When KTaP2O8 in R-3, rhombohedral is calculated with r2SCAN meta-GGA, the average volume per atom is 14.8 Å³/atom.
When LiCd2Br2Cl3 in P3m1 is calculated with r2SCAN+D4, the average volume per atom is 25.9 Å³/atom.
We ran r2SCAN+rVV10 on Sc2Mo3Si3 in I4/m and found that its average volume per atom is 15.6 Å³/atom.
We ran r2SCAN meta-GGA on Cs3GaS3 in C2/m and found that its average volume per atom is 35.5 Å³/atom.
We ran r2SCAN meta-GGA on ScCo in Pm-3m and found that its average volume per atom is 15.4 Å³/atom. When ScCo (Pm-3m) is measured, the volume is 15.55 Å³/atom (diffraction).
We ran r2SCAN meta-GGA on scheelite-type rubidium perrhenate and found that its average volume per atom is 18.8 Å³/atom.
When the strontium lead selenide Sr3PbSe4 in I4/mmm, tetragonal is calculated with r2SCAN+rVV10, the average volume per atom is 30.1 Å³/atom.
We ran r2SCAN meta-GGA on LaMgSbAs in P4/nmm and found that its average volume per atom is 25.8 Å³/atom.
When the lanthanum platinum hydride LaPtH3 in Cmcm, orthorhombic is calculated with r2SCAN+rVV10, the average volume per atom is 11.8 Å³/atom.
We ran r2SCAN meta-GGA on Sc2YSbTe2 in P63/mmc, hexagonal and found that its average volume per atom is 26.9 Å³/atom.
We ran r2SCAN+rVV10 on PtSeS in C2/m, monoclinic and found that its average volume per atom is 20.3 Å³/atom.
When cubic columbium carbide is calculated with DFT (PBE), the average volume per atom is 11.3 Å³/atom. Experimentally, NbC (Fm-3m) has a volume of 11.16 Å³/atom (diffraction).
When CsSbSe4 in C2/c is calculated with r2SCAN+rVV10, the average volume per atom is 33.5 Å³/atom.
We ran DFT (PBE) on the Rb-Au-Bi compound Rb3AuBi4 in P-4m2, tetragonal and found that its average volume per atom is 41.3 Å³/atom.
We ran DFT (PBE) on the strontium niobium nitride Sr2NbN3 in Cmc21, orthorhombic and found that its average volume per atom is 19.0 Å³/atom.
We ran r2SCAN meta-GGA on the Li-Pd compound Li2Pd in I4/mmm, tetragonal and found that its average volume per atom is 14.0 Å³/atom. Measurements on Li2Pd (P6/mmm) find a volume of 14.02 Å³/atom (diffraction).
We ran r2SCAN meta-GGA on ScAgBe4 in P-6m2 and found that its average volume per atom is 12.3 Å³/atom.
When the lithium platinum zinc germanide Li2Pt2ZnGe2 in Pmm2, orthorhombic is calculated with DFT (PBEsol), the average volume per atom is 15.0 Å³/atom.
We ran r2SCAN+rVV10 on Cs2SeF6 in Fm-3m, cubic and found that its average volume per atom is 20.0 Å³/atom.
We ran r2SCAN meta-GGA on NaMgH3 (sodium magnesium hydride) in R-3c, rhombohedral and found that its average volume per atom is 11.0 Å³/atom. Experiment gives NaMgH3 (Pnma) a volume of 11.39 Å³/atom (diffraction).
We ran r2SCAN meta-GGA on MgGe3Te4 in R3m and found that its average volume per atom is 27.4 Å³/atom.
When the Ca-In-Sn compound CaIn7Sn in Cm, monoclinic is calculated with r2SCAN meta-GGA, the average volume per atom is 26.9 Å³/atom.
We ran r2SCAN meta-GGA on the iridium platinum boride Ir3Pt2B in R3m, rhombohedral and found that its average volume per atom is 13.4 Å³/atom.
When half-Heusler TiIrSb in F-43m is calculated with r2SCAN meta-GGA, the average volume per atom is 19.3 Å³/atom.